First-principles data

Ca₂LaRuO₆ (space group Pc, No. 7) by HSE06 -> calculated least direct gap 2.87 eV
Bi₁₂SnO₂₀ (space group I23, No. 197), (211) surface plane by r²SCAN -> surface energy 0.55 J/m²
NiVO₄ (space group C2/m, No. 12) by r²SCAN+U -> formation energy -1.70 eV per atom
Zn₄O₃S (space group I4̄2m, No. 121) by r²SCAN -> formation energy -1.40 eV per atom
MnFeAl (space group P6₃/mmc, No. 194) by r²SCAN -> shear modulus 89 GPa, Young's modulus 220 GPa
Na2TlBi (space group Fm-3m) by r²SCAN+rVV10 -> shear modulus 21 GPa, Young's modulus 50 GPa
AgCoF₆ (space group P1̄, No. 2) by r²SCAN+U -> shear modulus 19 GPa, Young's modulus 46 GPa
titanite-type CaAlSiO₄F by r²SCAN -> formation energy -3.44 eV per atom [experiment: formation enthalpy = -2733 kJ/mol (298.15 K, thermodynamic retrieval using the calorimetric entropy)]
Ge₂Te₃ (space group P3̄1m, No. 162) by rev-vdW-DF2 -> formation energy 0.02 eV per atom
monoclinic iron(III) arsenate by r²SCAN -> shear modulus 40 GPa, Young's modulus 104 GPa
Ca2MnF6 (space group P42/mnm) by the RPA on the spins' coupling (on r²SCAN+U's orbitals) (remark: too small to rank the orders) -> lead of parallel spins by the RPA 0.0 meV per magnetic atom
ScPtBi (space group F-43m) by the relaxation of a second structure type (r²SCAN) -> calculated functional's gap in the ZrBeSi-type form 0.00 eV
T2-V₅SiB₂ by r²SCAN -> bulk modulus 240 GPa
Fe₅Ir₃ (space group Cmmm, No. 65) by r²SCAN -> largest atomic moment 3.28 μB, magnetisation 2.04 T, size of the spin polarisation at Fermi level 37 %, lead of parallel spins over the best other order 115 meV per magnetic atom
ScBC (space group P63/mmc), start: r²SCAN by G₀W₀@r²SCAN -> quasiparticle weight Z at the Fermi level by G0W0 from r2SCAN 0.72, narrowing of the bands at the Fermi level by G0W0 from r2SCAN -1 %, occupied bandwidth by G0W0 from r2SCAN 11.55 eV
La₂NiCoO₆ (space group P2₁/c, No. 14) by HSE06 -> largest atomic moment 1.63 μB, magnetisation 0.307 T, lead of parallel spins over the best other order 33 meV per magnetic atom